Q: What does r²SCAN give for MgCoO$_{2}$ (space group #31) (remark: not the ground state; doubtful: it includes the strain energy of another functional's geometry)?
A: The ΔE$_{f}$ is -1.96 eV/atom.

Task: estimate the PET-OMat-S (machine-learned potential) result for Ni3Ag3Sn2 (space group P-4m2) (-3% biaxial strain in the (110) plane, other dimensions held).
Answer: strain energy E$_{s}$ 23.09 meV/atom and average in-plane stress (tensile positive) -8.455 GPa

Q: What does GGA-PBE give for pseudobrookite magnesium dititanate ((001) biaxial strain, ε$_{∥}$ = +2%, ε$_{⊥}$ = 0)?
A: The strain energy E$_{s}$ is 11.48 meV/atom and the average in-plane stress (tensile positive) is 7.667 GPa.

Q: What does GGA-PBEsol give for zinc-blende BP (space group F-43m)?
A: The volume per atom is 11.6 Å³ per atom.
As measured, it has a volume of 11.68 Å³/atom (diffraction).

Q: What does GGA-PBE give for HgCdSeTe (space group Pmm2)?
A: The lowest ω$_{opt}$(Γ) (< 0 if imaginary) is 24.01 1/cm.

Q: What does r²SCAN give for Ge$_{3}$C (space group #10) ((001) plane strained biaxially by -1.2%)?
A: The volume per atom is 17.3 Å³ per atom.

Task: estimate the SevenNet-l3i5 (machine-learned potential) result for PtAuCu$_{2}$Zn$_{4}$ (space group #47).
Answer: incompressibility 135 GPa

Task: estimate the MACE-MPA-0 (machine-learned potential) result for Ti2NbCo4Al5 (space group Pm) (-2.25% biaxial strain in the (100) plane).
Answer: volume per atom 13.4 Å³ per atom

Q: What does SevenNet-l3i5 (machine-learned potential) give for Mn$_{2}$Pd$_{3}$Ag$_{3}$ (space group #107) ([001] axis strained uniaxially by +0.75%)?
A: The strain energy E$_{s}$ is 0.201 meV/atom and the uniaxial stress (tension positive) is 0.543 GPa.

Task: estimate the GGA-PBE result for ScNiAl (space group #38).
Answer: lattice parameter a 8.188 angstrom, b lattice parameter 5.187 angstrom and unit-cell parameter c 8.828 angstrom

Q: What does EAM (force field) give for AuAg (space group Pm) (+0.75% shear strain between [010] and [001])?
A: The strain energy E$_{s}$ is 0.082 meV/atom and the shearing stress is 0.208 GPa.

Q: What does r²SCAN give for Ta$_{4}$WN$_{5}$ (space group #187) (uniaxial strain ∥ [0001]: +2%, transverse dimensions constant)?
A: The mean nearest-neighbour (NN) spacing is 2.233 angstrom, the smallest first-neighbour distance of nitrogen is 2.217 angstrom and the maximum distance from N to its first-shell neighbors is 2.252 angstrom.

Q: What does GGA-PBEsol give for cubic potassium hexabromostannate (remark: doubtful)?
A: The m$_{h}$* (harmonic average over directions) is 1.026 m0.

Q: What does GGA-PBE give for tetragonal BTO (space group #99)?
A: The calculated minimum direct band gap is 2.382 eV.
When it is measured, the smallest direct gap is 3.05 eV (298 K, optical absorption).

Q: What does MACE-MPA-0 (machine-learned potential) give for Fe$_{8}$Co$_{7}$Ni (space group #123) ((001) plane strained biaxially by +2%)?
A: The strain energy E$_{s}$ is 7.873 meV/atom and the average in-plane stress (tensile positive) is 5.478 GPa.

Task: estimate the DFT-LDA result for In$_{3}$AlP$_{2}$N$_{2}$ (space group #46) (remark: doubtful: it includes the strain energy of another functional's geometry).
Answer: ΔE$_{f}$ -0.33 eV/atom